Calculations on TaSb3O8 (P-1) with r²SCAN yield an average volume per atom of 13 Å3/atom.
With r²SCAN, we obtain for LiZnPO4 (Pna21) an average volume per atom of 12 Å3/atom. Measurements on LiZnPO4 (Cc) find a volume of 11.97 Å³/atom (diffraction).
Calculations on K2GeAs2 (Ibam) with r²SCAN yield an average volume per atom of 31 Å3/atom. As measured, it has a volume of 30.58 Å³/atom (diffraction).
Calculations on Pd5CdAs (P4/mmm) with r²SCAN yield an average volume per atom of 16 Å3/atom.
With r²SCAN, we obtain for freieslebenite AgPbSbS3 an average volume per atom of 25 Å3/atom. In experiments on it, the volume is 23.86 Å³/atom (diffraction).
Calculations on Cu2HgIn2S5 (C2221) with HSE06 yield an average volume per atom of 22 Å3/atom.
Calculations on Cs3Au4 (Immm) with r²SCAN yield an average volume per atom of 37 Å3/atom.
With r²SCAN, we obtain for Sc3MoN4 (P2/c) an average volume per atom of 11 Å3/atom.
Calculations on GdMgGaO4 (Pnma) with r²SCAN yield an average volume per atom of 11 Å3/atom.
With r²SCAN, we obtain for RhIrIn2 (Fm-3m) an average volume per atom of 17 Å3/atom.
Calculations on KTiTaO5 (Pnma) with r2SCANh yield an average volume per atom of 14 Å3/atom.
Calculations on Na3AlP2 (Ibam) with HSE06 yield an average volume per atom of 22 Å3/atom. Experimentally, Na3AlP2 (Ibam) has a volume of 22.63 Å³/atom (diffraction).
Calculations on Ba4Ir3C5 (C2/m) with r²SCAN yield an average volume per atom of 21 Å3/atom.
Calculations on PtIn6Ge2O9 (Fm-3m) with r²SCAN yield an average volume per atom of 14 Å3/atom. Experimentally, PtIn6Ge2O9 (Fm-3m) has a volume of 14.14 Å³/atom (293 K, diffraction).
Calculations on Sc2Cu2P3 (R-3m) with r²SCAN yield an average volume per atom of 16 Å3/atom.
Calculations on ZnAl2S4 (zinc aluminum sulfide) (P-3m1) with HSE06+D3 yield an average volume per atom of 19 Å3/atom. As measured, ZnAl2S4 (Fd-3m) has a volume of 17.88 Å³/atom (diffraction).